Ga<sub>4</sub>PAsSb<sub>2</sub> (space group I-4, no. 82) by DFT (LDA) => electron effective mass 0.04 m0
Sr<sub>2</sub>HfTiO<sub>6</sub> (space group P4/mmm, no. 123), (001) in-plane biaxial strain of -1.6% by DFT (PBEsol) => a-axis lattice constant 5.550 Å, cell length c 4.052 Å, ρ 6.620 g/cm^3, avg. NN distance r<sub>NN</sub> 2.116 Å, minimum first-shell coordination distance d<sub>min</sub> of Ti 1.908 Å, longest Ti–neighbour distance in the first coordination sphere 2.026 Å
Pb3Ti2SnO9 (space group Pm) by PBE0 => theoretical direct gap E<sub>g</sub>,dir 3.876 eV
KLiS (space group P6<sub>3</sub>/mmc, no. 194) by DFT (PBE) => formation energy -1.18 eV atom⁻¹
Sm2TiAlO6 (space group P4/mmm), at 4.5 GPa by DFT (PBE) => a-axis lattice constant 3.831 Å, cell length c 7.608 Å, ρ 7.011 g/cm^3, avg. NN distance r<sub>NN</sub> 2.043 Å, minimum first-shell coordination distance d<sub>min</sub> of O 1.869 Å, longest O–neighbour distance in the first coordination sphere 1.935 Å
BaAl2HfO6 (space group P4/mmm) by hybrid DFT (HSE06) => theoretical electronic band gap 3.52 eV
BiSbSeTe2, sheet by r2SCAN+D3(BJ) (remark: doubtful) => CBM depth below vacuum 4.08 eV
Mn2VCr3O8 (space group C2/m) by PBE+U => magnetization M 0.07 μB per atom
Li3N (space group P6/mmm), +1% biaxial strain in the (0001) plane by DFT (PBEsol) => lowest q = 0 optical phonon frequency ν<sub>opt</sub> (minus sign if imaginary) -64.68 cm^-1
γ-Y2Si2O7 (space group P21/c) by HSE06@PBE => theoretical direct gap E<sub>g</sub>,dir 6.884 eV
Co3NiSi8 (space group Cmmm), +2% biaxial strain in the (010) plane by DFT (PBE) => density of electronic states g(E) within roughly 0.4 eV on either side of the Fermi level 0.281 states/eV per atom, strain energy 6.440 meV/atom, mean in-plane stress (negative in compression) 4.035 GPa
SrYbMg<sub>4</sub>Sb<sub>4</sub> (space group P2/m, no. 10) by PET-OMat-S (machine-learned potential) => average volume per atom 28.7 Å³ per atom
GeTiO<sub>3</sub>, 2D form by hybrid DFT (HSE06) => theoretical electronic band gap 2.81 eV
diamond (C) by RPBE => average volume per atom 5.8 Å³ per atom [lab value: volume = 5.67 Å³/atom (303 K, diffraction)]
Sn<sub>3</sub>Zn<sub>3</sub>As<sub>4</sub> (space group P-42m, no. 111), at p = 2 GPa by DFT (PBE) => ΔV/V<sub>0</sub> -3.843 %
ordered Cd<sub>0.5</sub>Mg<sub>0.5</sub>Te (space group P3m1, no. 156) by DFT (PBE) => average volume per atom 35.1 Å³ per atom